With LDA, we obtain for La₂SbTe (P4/mmm) (remark: without LO-TO splitting) a highest zone-center phonon frequency of 158 cm-1. Calculations on K₂CdSnBr₆ (R3) with r²SCAN yield a theoretical band gap of 2.1 eV. Calculations on Mg₂AuCu₃ (R3̄m) with mBEEF yield a density of states within about 0.2 eV of the Fermi level of 0.411 states/eV per atom. Calculations on NiRh₂ (Immm) with HSE yield a density of states within about 0.2 eV of the Fermi level of 1.076 states/eV per atom and a mean Fermi velocity of 3.706 10⁵ m/s. With WC, we obtain for Hf2ZnN (P63/mmc) (at 6 GPa) a density of states within about 0.2 eV of the Fermi level of 0.419 states/eV per atom. In the lab, P3N5 (Imm2) shows a = 2.613 Å (powder XRD, on the paper's own axes) and a density of 3.65 g/cm³ (γ). Calculations on γ-triphosphorus pentanitride with r²SCAN yield a lattice constant a of 2.611 Å, a lattice constant b of 12.90 Å, a lattice constant c of 4.420 Å, a density of 3.635 g/cm³, a mean distance to the nearest neighbour of 1.658 Å and a shortest distance from N to its first shell of neighbours of 1.569 Å. Calculations on Rb₂PtS₂ (Immm) with r²SCAN (remark: without LO-TO splitting) yield a highest zone-center phonon frequency of 348 cm-1. With TASK, we obtain for Cd₂SrWO₆ (C2/m) a theoretical smallest direct gap of 3.001 eV. With r²SCAN, we obtain for ZrIrRhNi (Pmmm) a formation energy of -0.7 eV/atom. Calculations on Co2Al3 (P-3m1) with r²SCAN yield a formation energy of -0.4 eV/atom. With r²SCAN, we obtain for ordered ZnS₀.₇₅Te₀.₂₅ (Cm) a mean electron effective mass of 0.19 m_e. Calculations on GaAl2B2P5 (Imm2) with BEEF-vdW yield a mean electron effective mass of 0.39 m_e. Calculations on Rb₂PdS₂ (Immm) (ε_[100] = -0.5%, uniaxial) with GGA-PBEsol yield a static dielectric constant of 9. Calculations on Al₂BP₃ (P3m1) (ε_[0001] = +3%, uniaxial) with PET-OMat-S (machine-learned potential) yield a volume of 18 Å³/atom. Calculations on VRu2Zn (Fm-3m) (at 10 GPa) with r²SCAN yield a lowest optical phonon at the zone centre (negative if imaginary) of 187.2 cm⁻¹. With HSE, we obtain for NaLaIn₂Cl₆ (R3) (remark: without LO-TO splitting) a highest zone-center phonon frequency of 251 cm-1. With HSE, we obtain for rock-salt ScS (Fm-3m) (-1.5% uniaxial strain along [001]) a density of states within about 0.2 eV of the Fermi level of 0.409 states/eV per atom, a mean Fermi velocity of 9.301 10⁵ m/s, an energy relative to the unstrained cell of 3.155 meV/atom and a uniaxial stress, positive in tension of -4.009 GPa. With GGA-PBEsol, we obtain for Mg2Cd3S2Se3 (R3m) a formation energy of -0.9 eV/atom. With r²SCAN, we obtain for NbRu₅ (Cmmm) a volume of 14 Å³/atom. Experimentally, unstrained ZnS (16-layer polytype, P63mc) has a volume of 19.78 Å³/atom (diffraction). Calculations on ZnS (P63mc) (+1% biaxial strain in the (0001) plane) with r²SCAN yield a volume of 20 Å³/atom. Calculations on GaAl₂Sb₃ (C222₁) with DD-r2SCANH+SOC yield a theoretical band gap of 1.4 eV. With r²SCAN, we obtain for Ag₂CoBr₄ (I4̄2m) (remark: doubtful) a mean electron effective mass of 5.93 m_e. With r²SCAN, we obtain for Cu2CoSiSe4 (Fmm2) a largest spin moment on one atom of 2.249 μB. With GGA-PBEsol, we obtain for TiIrSi₂ (Pmc2₁) a density of states within about 0.2 eV of the Fermi level of 0.610 states/eV per atom, a shear modulus (Hill average) of 67.77 GPa, a Young's modulus (Hill average) of 181.5 GPa, a Poisson's ratio (Hill average) of 0.339, a longitudinal speed of sound in a polycrystal of 5.613 km/s and a transverse speed of sound in a polycrystal of 2.769 km/s. With PET-MAD-S 1.6 (machine-learned potential), we obtain for In₂S₂Se (Immm) a formation energy of -0.7 eV/atom. With r²SCAN, we obtain for CaRhO₆Br (P312) (remark: doubtful) a mean electron effective mass of 1.76 m_e. With r2SCAN+D3(BJ), we obtain for Bi₂SSe₂ (C2/m) a formation energy of -0.4 eV/atom. With r2SCAN+SOC, we obtain for Ba₂La₄SO₇ (R3m) ((0001) plane strained biaxially by +1.5%) an energy relative to the unstrained cell of 4.456 meV/atom and a mean in-plane stress, positive in tension of 2.165 GPa. With GFN1-xTB (tight binding), we obtain for ordered Ga₀.₂Al₀.₈P (I4̄) a shear modulus (Hill average) of 36.89 GPa, a Young's modulus (Hill average) of 93.09 GPa, an elastic constant C11 of 107.1 GPa, an elastic constant C12 of 40.47 GPa, an elastic constant C13 of 48.03 GPa and an elastic constant C33 of 98.94 GPa. Calculations on MoRu₃Si₂ (P4/mmm) with rSCAN yield a density of states within about 0.2 eV of the Fermi level of 0.373 states/eV per atom. Calculations on CaLa₂ZrO₆ (R3̄) with MACE-MPA-0 (machine-learned potential) yield a bulk modulus of 85 GPa. Calculations on NaLiCdO₂ (P3m1) ((112̄0) plane strained biaxially by -1.5%) with MACE-MPA-0 (machine-learned potential) yield a volume of 13 Å³/atom.